DFT results

Compound & Space group & expt. & Functional & Result \\
\hline
3C-SiC & - & a = 4.35 Å (fcc) & DFT (LDA) & unit cell dimension a 4.340 angstrom \\
Sr2GaTaO6 & I4/m & a = 5.575, c = 7.895 Å (298 K, diffraction) & DFT-r2SCAN & unit cell dimension a 5.561 angstrom; length of lattice vector c 7.927 angstrom \\